DFT results

1. Ti₅Si₃ (#140): r²SCAN B_0 150 GPa; vs lab value: Ti5Si3 (P63/mcm): bulk modulus 140 GPa (single crystal, Hill average of elastic constants measured by resonance)
2. Ni₇GeAs₂ (#139): r²SCAN B_0 184 GPa
3. LaMgPd₂Al (#129): r²SCAN B_0 82 GPa
4. La2ZnPtO6 (P21/c): r²SCAN B_0 165 GPa
5. Hf₂ZrC₂ (#12): r²SCAN B_0 174 GPa
6. MnNi15Al4 (P4/mmm): r²SCAN B_0 198 GPa
7. La₂Mn₃CuGe₄ (#115): r²SCAN B_0 84 GPa
8. PrAgAs₂ (#62): r2SCAN+rVV10 B_0 84 GPa
9. beta-MoB (Cmcm): r2SCAN+rVV10 B_0 329 GPa; vs lab value: MoB (I41/amd): bulk modulus 311 GPa (powder, angle-dispersive X-ray diffraction in a diamond anvil cell)
10. Sc₆SiS₅ (#12): r²SCAN B_0 98 GPa
11. Ba₃Si₄P₆ (#11): r2SCAN+rVV10 B_0 58 GPa
12. BiAlTe (#62): r2SCAN+rVV10 B_0 27 GPa
13. KC₃O₄N₃ (#12): r2SCAN+rVV10 B_0 29 GPa
14. Ag₂HgGeTeS₃ (#1): r2SCAN+rVV10 B_0 44 GPa
15. TmRuP (#189): r²SCAN B_0 167 GPa
16. CeRhSb (Pnma): r²SCAN B_0 99 GPa